DFT results

When Ga$_3$AlN$_4$ (Amm2) (under uniaxial strain of +2% in the [010] direction) is calculated with DFT-LDA, the effective mass of electrons is 0.20 m₀.
When HfZr (P$\bar{6}$m2) is calculated with DFT (PBEsol), the density of states within about 0.2 eV of the Fermi energy is 0.901 states/eV per atom and the average band velocity magnitude at E$_F$ is 3.205 10⁵ m/s.
We ran DFT (PBEsol) on RhTe (P63/mmc) and found that its average volume per atom is 19.5 Å³ per atom. As measured, RhTe (P63/mmc) has a volume of 19.51 Å³/atom (diffraction).
We ran DFT (PBE) on RuNi$_3$Si$_8$ (Cmmm) and found that its density of states within about 0.4 eV of the Fermi energy is 0.234 states/eV per atom.
We ran DFT (PBEsol) on LiMg$_2$Mn$_3$O$_8$ (R3m) ((0001) biaxial strain, ε = -3.6%) and found that its a-axis length is 5.522 Å, its lattice constant c is 14.87 Å, its density is 4.419 g/cc, its mean nearest-neighbour (NN) spacing is 1.891 Å, its smallest first-neighbour distance of manganese is 1.875 Å and its maximum distance from Mn to its first-shell neighbors is 1.926 Å.
When MoVC (P3m1) is calculated with PET-OMat-S (machine-learned potential), the lowest optical-branch frequency at the BZ center (negative for an imaginary mode) is 199.2 cm^-1.
When YGaAlN$_3$ (P3m1) is calculated with PET-OMat-S (machine-learned potential) (remark: doubtful: the cell is unstable against strain in DFT), the elastic stiffness constant C$_{44}$ is 12.98 GPa.
We ran GW (G0W0 from PBE) on YScGaN3 (P3m1) (on the lattice of YScInN3) and found that its computed band gap is 1.71 eV.
We ran MACE-MPA-0 (machine-learned potential) on ScMn$_2$Sb$_2$ (P$\bar{3}$m1) (biaxially strained by +2.4% in the (0001) plane, cell otherwise fixed) and found that its strain energy is 8.724 meV atom⁻¹ and its direction-averaged in-plane stress σ$_{ip}$ (positive for tension) is 2.530 GPa.
When 4H-SiC (P63mc) (+2% biaxial strain in the (11-20) plane, other dimensions held) is calculated with DFT (PBEsol), the ε$_s$ is 10.8. Measurements on unstrained SiC (4H, P63mc) find a static permittivity of 10 (300 K).
When a freestanding sheet of ZrS$_2$ is calculated with MS2, the IP is 6.77 eV.
When In$_2$Pb (Fm$\bar{3}$m) (keeping the Mg$_2$Pb lattice) is calculated with DFT (PBE), the average band velocity magnitude at E$_F$ is 9.781 10⁵ m/s.
When YScTa$_2$O$_8$ (P2) (under uniaxial strain of +1.6% in the [010] direction) is calculated with DFT (PBE) (remark: doubtful), the m$_h$* (harmonic average over directions) is 3.040 m₀.
We ran DFT-LDA on Ir$_2$Au$_2$Ga$_3$Al$_3$ (Pm) (under uniaxial strain of +1.6% in the [001] direction) and found that its average volume per atom is 16.2 Å³ per atom.
We ran r2SCAN meta-GGA on Co3Pd2Si10 (C2/m) and found that its E$_f$ is -0.32 eV/atom.
We ran DFT (PBE) on Lu2ScAlO6 (P4/mmm) and found that its average volume per atom is 11.5 Å³ per atom.
When TiCoSi (P$\bar{6}$2m) is calculated with PET-OMat-S (machine-learned potential), the average volume per atom is 13.0 Å³ per atom.
We ran PBE0 on K$_2$NaScF$_6$ (P4/mmm) (P4/mmm ordering, 33% unlike pairs) and found that its computed band gap is 6.92 eV.
When Ta$_2$WMoC$_4$ (Amm2) ((010) biaxial strain, ε = -1.5%) is calculated with r2SCAN meta-GGA, the maximum distance from C to its first-shell neighbors is 2.268 Å and the ε$_⊥$ (normal to the (010) plane) is 0.566 %.
We ran DFT (PBE) on LuFe$_6$Ge$_3$Si$_3$ (P$\bar{6}$m2) (under uniaxial strain of +2.4% in the [0001] direction) and found that its density of states within about 0.4 eV of the Fermi energy is 0.772 states/eV per atom, its spin polarisation near the Fermi level is -40.31 % and its highest spin moment of any atom is 1.401 μ_B.
We ran DFT (PBE) on Y4Sb2Te3 (P-43m) (at 4 GPa) and found that its average volume per atom is 36.1 Å³ per atom.
We ran DFT (PBEsol) on Hf2TiNbN4 (R3m) (-1% biaxial strain in the (0001) plane) (remark: doubtful) and found that its strain energy is 3.317 meV atom⁻¹.
We ran r2SCAN meta-GGA on BaSe (P6$_3$/mmc) (P = 0.5 GPa, initial space group P63/mmc) and found that its density is 4.980 g/cc, its mean nearest-neighbour (NN) spacing is 3.309 Å and its closest interatomic contact involving barium is 3.309 Å. As measured, BaSe (cubic, Fm-3m) at ambient pressure has a density of 5.02 g/cm³ (298 K).
We ran DFT (PBEsol) on CuAsF$_4$ (Cmmm) (pressurized to 9 GPa) and found that its average volume per atom is 12.1 Å³ per atom.
We ran DFT (PBEsol) on Na$_2$Sr$_2$CS (P$\bar{6}$) (under uniaxial strain of +1.5% in the [0001] direction) and found that its a-axis length is 7.181 Å, its lattice constant c is 8.722 Å, its density is 3.393 g/cc, its mean nearest-neighbour (NN) spacing is 2.776 Å, its smallest first-neighbour distance of sulfur is 2.788 Å and its maximum distance from S to its first-shell neighbors is 3.142 Å.
We ran PET-OMAD-S (machine-learned potential) on Pt$_3$PdSi$_4$ (Pm) (biaxially strained by +2.25% in the (010) plane, cell otherwise fixed) and found that its strain energy is 17.14 meV atom⁻¹ and its direction-averaged in-plane stress σ$_{ip}$ (positive for tension) is 7.817 GPa.
When SnSi$_4$Ge$_5$ (Cm) is calculated with PBE0@PBE, the computed band gap is 1.43 eV.
When In$_2$GaYN$_4$ (Pm) (under uniaxial strain of +1% in the [001] direction) is calculated with TASK (remark: doubtful), the m$_h$* (harmonic average over directions) is 1.786 m₀.
When CuIn2 (Fm-3m) (on the lattice of AuIn2) is calculated with r2SCAN meta-GGA, the density of states within about 0.2 eV of the Fermi energy is 0.367 states/eV per atom and the average band velocity magnitude at E$_F$ is 12.49 10⁵ m/s.
When AlIn$_5$SbAs$_5$ (Pm) is calculated with DFT (PBE) (remark: doubtful: it includes the strain energy of another functional's geometry), the E$_f$ is -0.23 eV/atom.
When a freestanding sheet of SnZnSSe (ΔL/L$_0$ = +2% along the in-plane direction orthogonal to a shortest lattice vector, other dimensions clamped) is calculated with PW91 (remark: doubtful), the electron affinity (EA) is 4.69 eV.
We ran MACE-MPA-0 (machine-learned potential) on rock-salt KCl (Fm-3m) (at 8 GPa) and found that its average volume per atom is 24.9 Å³ per atom. Experiment gives KCl (Fm-3m) at ambient pressure a volume of 31.15 Å³/atom (diffraction).